Calculated properties

| Compound | Symmetry | System | Theory | Remark | Result | expt. |
|---|---|---|---|---|---|---|
| In₄PAs₃ | #6 | - | DFT (PBEsol) | doubtful | modulus of rigidity (Hill average) 25.38 GPa; Young's modulus E in the Hill approximation 66.43 GPa; Poisson's ratio (Voigt–Reuss–Hill average) 0.309; empirical Vickers hardness estimate 3.832 GPa; polycrystalline longitudinal sound velocity 4.124 km/s; transverse acoustic velocity vT in polycrystalline form 2.169 km/s | - |
| Cs2AgInCl6 double perovskite | Fm-3m | - | revPBE | - | cell volume per atom 32.2 Å³/atom | volume 28.68 Å³/atom (213 K, diffraction) |
| SrFe₂PbO₆ | #123 | - | DFT (LDA) | - | ΔHf -1.93 eV/atom | - |
| MgAlCH | #123 | - | DFT (r2SCAN) | - | ΔHf 0.04 eV/atom | - |
| VTaSe₄ | #187 | +0.8% biaxial strain in the (0001) plane | PBE+D3(BJ) | - | cell volume per atom 20.1 Å³/atom | - |
| hafnium silicon telluride | - | free-standing 2D crystal | DFT (r2SCAN) | - | average nearest-neighbor distance 2.763 Å; thickness excluding van der Waals radii 6.970 Å; length of lattice vector a 3.648 Å; average Hf-site bond length (8 nearest neighbors) 2.854 Å | - |
| Al₄P₂AsSb | #25 | at 4 GPa | DFT (PBEsol) | - | length of lattice vector a 3.961 Å; lattice constant b 7.932 Å; cell parameter along the c axis 5.585 Å; mass density 3.468 g cm⁻³; average nearest-neighbor distance 2.395 Å; min. Sb–1NN distance 2.561 Å | - |
| Ti₃Nb₃Al₂C₄ | #164 | -1.5% biaxial strain in the (10-10) plane | RPBE | - | density of states within about 0.4 eV of the Fermi energy 0.315 states/eV per atom | - |
| LiLaSn₂O₆ | #25 | - | HSE06@PBE | - | computed bandgap energy 3.47 eV | - |
| rutile TiO2 | P42/mnm | +3.6% biaxial strain in the (001) plane | GFN1-xTB (tight binding) | - | cell volume per atom 9.8 Å³/atom | unstrained TiO2 (P42/mnm): volume 10.39 Å³/atom (300 K, diffraction) |
| SnPtS₂Se₂ | - | free-standing 2D crystal | PBE0@PBE | - | computed bandgap energy 2.30 eV | - |
| BaSrHf₂O₆ | #225 | - | DFT (PBEsol) | - | CBM effective mass 0.47 m_0 | - |